[PBEsol0] GeSn2N4 (Pm): calculated lowest direct band-gap energy E_dir = 2.236 eV
[LDA] Ni4SiPd3 (Pm), spins alternating (010) planes: calculated band gap = 0.0 eV
[PBE+D3(BJ)] 4H-SnS2, +1.6% biaxial strain in the (0001) plane: V/N = 23 Å3/atom
[PBEsol] ZnAl (Pm-3m), on the lattice of ZnRh: electronic density of states near the Fermi level (within about 0.2 eV) = 0.307 states/eV per atom, average Fermi velocity = 16.24 10⁵ m/s, c11 = 116.5 GPa, c12 = 173.1 GPa, c44 = 61.88 GPa
[HSE06@PBE] monoclinic GaAlO3 (C2/m), -1% biaxial strain in the (001) plane: calculated band gap = 5.3 eV [expt.: GaAlO3 (alloy, R-3c): band gap = 6.45 eV (film, XPS energy-loss onset)]
[PBE] geversite (PtSb2): formation energy from the elements = -0.5 eV per atom [expt.: formation enthalpy = -159.6 kJ/mol (powder, high-temperature direct synthesis calorimetry)]
[revPBE] Hf2ZrTiSi4 (Pm): electronic density of states near the Fermi level (within about 0.2 eV) = 0.261 states/eV per atom
[PBE+U] Mg2NiAlO5 (Ima2): V/N = 10 Å3/atom
[PBEsol+D3(BJ)] InGa3Se3S (P3m1), at 1.5 GPa: electron band mass = 0.11 m_e
[PBEsol] CrVCN (Cm) (remark: not the ground state): V/N = 8 Å3/atom
[PBE] TaNb2N3 (Cm) (remark: doubtful): electronic density of states near the Fermi level (within about 0.2 eV) = 0.080 states/eV per atom
[PBE] Pd2SeS3 (Pc): electronic density of states near the Fermi level (within about 0.4 eV) = 0.193 states/eV per atom
[PBEsol] CaFe2PAs (I4mm), -1% uniaxial strain along [100]: V/N = 15 Å3/atom
[r²SCAN] TaReSi (Ima2), +1% biaxial strain in the (100) plane: strain component in the direction normal to (100) = -1.241 %
[PBEsol] Co3InPbS2 (R-3m), -3% biaxial strain in the (0001) plane: calculated band gap = 0.2 eV
[PBE+D3(BJ)] LiCuGa2S4 (C2): calculated band gap = 1.7 eV
[PBEsol] ScHf3Al12 (P4mm), -2% uniaxial strain along [001]: electronic density of states near the Fermi level (within about 0.4 eV) = 0.296 states/eV per atom
[PBE] In4P2AsSb (R3m): V/N = 30 Å3/atom
[MACE-MPA-0 (machine-learned potential)] Sn2SiGeTe8 (Pmmm) (remark: doubtful: it relaxed to a cell whose proportions differ from the given one's by over 8%; without LO-TO splitting): highest-frequency Γ mode without LO–TO splitting = 235 cm^-1
[revPBE] YScAl2N4 (Pmm2): calculated lowest direct band-gap energy E_dir = 0.996 eV
[PBE+D3] In2AlN3 (I-4m2): bulk modulus K = 142 GPa
[MACE-MPA-0 (machine-learned potential)] Sc2TaNbO8 (Pnc2): bulk modulus K = 186 GPa
[PBE] monoclinic NaOH (remark: doubtful): c lattice constant = 5.977 angstrom, average nearest-neighbor distance = 1.426 angstrom
[PBE] Al2NP (R3m): bulk modulus K = 111 GPa
[PBE] Co3S4 (Fd-3m), +1.6% uniaxial strain along [001]: V/N = 14 Å3/atom [expt.: unstrained Co3S4 (Fd-3m): volume = 14.84 Å³/atom (diffraction)]
[PET-MAD-S 1.6 (machine-learned potential)] CdSnF6 (R-3), +3% biaxial strain in the (0001) plane (remark: doubtful: it relaxed to a cell whose proportions differ from the given one's by over 8%): V/N = 16 Å3/atom [expt.: unstrained CdSnF6 (R-3): volume = 15.06 Å³/atom (diffraction)]
[MACE-MPA-0 (machine-learned potential)] ZrMoRu2N2 (P4mm) (remark: without LO-TO splitting): highest-frequency Γ mode without LO–TO splitting = 526 cm^-1
[PET-OMAD-S+D3(BJ) (machine-learned potential)] MgSiO3 (Pbcn), +1.2% biaxial strain in the (001) plane: V/N = 11 Å3/atom [expt.: unstrained MgSiO3 (Pbcn): volume = 11.19 Å³/atom (diffraction)]
[PBE0] Hf2PtS2Se4 (P3m1): calculated band gap = 1.5 eV
[r²SCAN] Zr2TiPtSi4 (Pm), +1% biaxial strain in the (100) plane: electronic density of states near the Fermi level (within about 0.2 eV) = 0.442 states/eV per atom, strain energy = 1.779 meV atom⁻¹, mean in-plane stress σ∥ (positive = tensile) = 1.480 GPa
[PBEsol] Ta5Ti2Ru7 (P4/mmm), +1.5% biaxial strain in the (001) plane, other dimensions held: calculated band gap = 0.0 eV
[HSE06@PBE] HgTe (P3221), -2% biaxial strain in the (0001) plane: calculated band gap = 1.0 eV [expt.: unstrained HgTe (F-43m): band gap = 0 eV (a semimetal, at an unstated temperature)]